Calculated properties

r²SCAN gives Ga$_4$AlAs$_3$Sb$_2$ (R3m) ((10-10) plane strained biaxially by -2.4%) a volume of 24 Å³ per atom.
r²SCAN gives Cd₂Hg₂SeSTe₂ (Pm) a volume of 31 Å³ per atom.
PET-OMAD-S (machine-learned potential) gives Ni$_2$B (I4/mcm) (-1.2% [001] uniaxial strain) a volume of 8 Å³ per atom. In experiments on unstrained Ni2B (I4/mcm), the volume is 8.82 Å³/atom (diffraction).
r²SCAN gives Hf4Nb4MgIn (Cmmm) a volume of 20 Å³ per atom.
AM05 gives NaBi$_2$TaO$_6$ (R3) a volume of 14 Å³ per atom.
r²SCAN predicts that InAl$_3$P$_2$SbAs (Cm) has a volume of 24 Å³ per atom.
LDA gives GaBP2 (P-4m2) (+1.6% uniaxial strain along [100]) a volume of 16 Å³ per atom.
r²SCAN+D4 gives ZnCN$_2$ (I-42d) a volume of 13 Å³ per atom. Experiment gives ZnCN2 (I-42d) a volume of 13.16 Å³/atom (293 K, diffraction).